Calculated properties

Zr₂TiS₃Se₃, ultrathin sheet; PBEsol; ionisation energy 5.57 eV
SnGe7 (Amm2), +2% uniaxial strain along [100], other dimensions held; PBEsol; calculated electronic band gap 0.00 eV; vs experiment: SnGe7 (alloy, Fd-3m): band gap 0.44 eV (film, 295 K, micro-photoluminescence peak of the direct band-edge emission)
orthorhombic TaNbW₂Se₈ (Pmm2), +1.6% biaxial strain in the (010) plane; rev-vdW-DF2; maximum distance from Ta to its first-shell neighbors 2.606 Å; lattice strain perpendicular to the (010) planes -0.619 %
ZrVN2 (P4/mmm), on the lattice of ZrNbN2; PBEsol (remark: doubtful); spin polarisation near the Fermi level 50.34 %; maximum atom-resolved spin moment 1.311 μB
tetragonal ordered Hf₀.₅Zr₀.₅C (P4/mmm); PBEsol; unit-cell parameter a 3.280 Å; c-axis length 4.638 Å; density 9.776 g/cm^3; mean nearest-neighbour distance 2.319 Å; min. Zr–1NN distance 2.319 Å; maximum distance from Zr to its first-shell neighbors 2.319 Å
tetragonal NaAuRe₂O₈ (I4̄); PBEsol; single-crystal elastic constant C11 55.55 GPa; single-crystal elastic constant C12 20.75 GPa; single-crystal elastic constant C13 36.53 GPa; single-crystal elastic constant C33 65.66 GPa; single-crystal elastic constant C44 -2.17 GPa
NiAgCu2In2 (P-6m2); MS2 (remark: doubtful: it includes the strain energy of another functional's geometry); ΔHf 0.10 eV/atom
tetragonal YCd₄PO₄ (P4/mmm), +2.4% biaxial strain in the (001) plane; r2SCAN; strain energy 12.76 meV/atom; mean in-plane stress (negative in compression) 4.944 GPa
orthorhombic GeZr₂O₆ (Immm); r2SCAN; effective mass of electrons 0.57 m_e
orthorhombic ordered In₀.₈Al₀.₂P (Imm2), at 6 GPa; PBE; direction-averaged hole mass mh (harmonic mean) 0.219 m_e
rhombohedral Y₄InN₅ (R3̄m); PET-OMat-S (machine-learned potential) (remark: without LO-TO splitting); ω_max(Γ) 551 1/cm
trigonal In₈Te₃Se₃S₂ (P3m1), +4.5% shear strain between [1-100] and [0001]; PBE+D3(BJ); mean nearest-neighbour distance 2.700 Å; min. S–1NN distance 2.588 Å; maximum distance from S to its first-shell neighbors 2.595 Å